wurtzite ZnTe (P6_3mc), +3.38% shear strain between [0001] and [1-100]
functional: GGA-PBEsol
total energy per atom referenced to zero strain: 1.926 meV atom⁻¹
shearing stress (τ): 0.654 GPa

SiO2 (P6_322), +2.25% shear strain between [11-20] and [1-100]
functional: r²SCAN
computed minimum direct band gap: 6.228 eV
experiment: unstrained SiO2 (P42/mnm): optical gap 8.75 eV (single crystal, 290 K, optical absorption threshold)

Zr2WRh (P4/mmm)
functional: r²SCAN
phonon contribution to the basal-plane electrical resistivity at room temperature: 18.66 μΩ·cm
ρph(300 K) along c: 24.07 μΩ·cm
λep: 0.405
electronic mean free path at room temperature: 7.586 nm

Mg3Au4Sn (Im-3m)
functional: revTPSS
near-Fermi-level density of states (DOS, window half-width ≈ 0.2 eV): 0.301 states/eV per atom

MoSbBi (I4/mmm)
functional: HSE06+D3(BJ)
near-Fermi-level density of states (DOS, window half-width ≈ 0.2 eV): 0.389 states/eV per atom

ZnPb3S3Se (R3m)
functional: MACE-MPA-0 (machine-learned potential)
V/N: 26 Å^3/atom

Al3As2P (Imm2)
functional: GGA-PBEsol
frequency of the lowest Γ-point optical mode (negative values denote imaginary frequencies): 92.40 cm⁻¹
mean electronic dielectric constant ε∞: 9.094
orientationally averaged refractive index in the long-wavelength limit: 3.016

Ag2Al2Se3Te (C2)
functional: r²SCAN
directionally averaged hole effective mass (harmonic mean): 0.424 m₀

NaAl2S3I (Cm), -1.5% biaxial strain in the (001) plane
functional: mBEEF
remark: doubtful: the cell may not be fully relaxed
total energy per atom referenced to zero strain: 3.112 meV atom⁻¹
avg. in-plane stress (+ = tension): -0.939 GPa

Hf4CuC2S (P-6m2)
functional: optB88-vdW
V/N: 15 Å^3/atom

In3AlP4 (Amm2)
functional: HSE
computed E_gap: 1.9 eV
experiment: In3AlP4 (alloy, P63mc): band gap 2.05 eV (nanostructure, 300 K, cathodoluminescence)

Mg3Cd3Se5Te (P3m1)
functional: PBEsol0+SOC
computed minimum direct band gap: 1.665 eV

Au2Ag2In (C2/m)
functional: SevenNet-l3i5 (machine-learned potential)
shear modulus (VRH average): 8.01 GPa
Hill Young's modulus EH: 23.40 GPa
polycrystalline Poisson's ratio ν (Hill average): 0.460
aggregate compressional wave velocity VP: 2.904 km/s
transverse sound velocity vt of the polycrystalline aggregate: 0.793 km/s
Debye temperature ΘD from the average sound velocity: 101.2 K

LaY2NC2 (P-3m1), +2% biaxial strain in the (0001) plane
functional: r²SCAN
frequency of the lowest Γ-point optical mode (negative values denote imaginary frequencies): 100.1 cm⁻¹

Pb3Ge5 (Pmm2)
functional: optB88-vdW
computed E_gap: 0.0 eV

GaScN2 (C2/m)
functional: GGA-PBEsol
remark: without LO-TO splitting
maximum zone-center phonon frequency (no LO-TO splitting): 695 cm⁻¹

AgGaSe2O8 (C2/m)
functional: DD-PBE0
computed E_gap: 4.4 eV

Hg4S3Se (Pmn2_1)
functional: GGA-PBEsol
V/N: 26 Å^3/atom

K2NiF4-type Ca2SiO4, +2% biaxial strain in the (100) plane, other dimensions held
functional: HSE
computed minimum direct band gap: 6.890 eV
total energy per atom referenced to zero strain: 10.03 meV atom⁻¹
avg. in-plane stress (+ = tension): 7.176 GPa

IrRhZnSn (F-43m)
functional: GGA-PBEsol
B0: 208 GPa

Hg4Be3Se2Te5 (R3m)
functional: LDA
remark: doubtful: it includes the strain energy of another functional's geometry
E_f: -0.2 eV/atom

SrCuO2 (Cmcm), +3.6% shear strain between [010] and [001]
functional: HSE12s
near-Fermi-level density of states (DOS, window half-width ≈ 0.2 eV): 0.131 states/eV per atom
total energy per atom referenced to zero strain: 4.756 meV atom⁻¹
shearing stress (τ): 2.994 GPa

Ta4Au (Fmmm)
functional: PET-OMAD-S (machine-learned potential)
remark: without LO-TO splitting
maximum zone-center phonon frequency (no LO-TO splitting): 161 cm⁻¹

CdO (R3m)
functional: GGA-PBEsol
V/N: 16 Å^3/atom
experiment: CdO (Fm-3m): volume 12.94 Å³/atom (diffraction)

NaKPdC2 (P3m1)
functional: GGA-PBEsol
c33: 314.9 GPa
c44: 6.11 GPa
polycrystalline Poisson's ratio ν (Hill average): 0.325

Co2NiAl (P4/mmm)
functional: r²SCAN+rVV10
V/N: 11 Å^3/atom

Sc2MoAl3 (R-3m)
functional: r²SCAN
V/N: 18 Å^3/atom

HgPbS2 (P-4m2), at 2 GPa
functional: HSE
frequency of the lowest Γ-point optical mode (negative values denote imaginary frequencies): 10.55 cm⁻¹

Zr4AsO2S (P-6m2)
functional: r²SCAN
V/N: 15 Å^3/atom

Ag2In2SnSb (P-4m2)
functional: rVV10
V/N: 27 Å^3/atom

In2Al5As4P3 (R3m), +0.5% biaxial strain in the (0001) plane
functional: GGA-PBEsol
remark: doubtful
static k value: 12

LaYS2 (R3m)
functional: HSE
remark: doubtful: it includes the strain energy of another functional's geometry
E_f: -2.2 eV/atom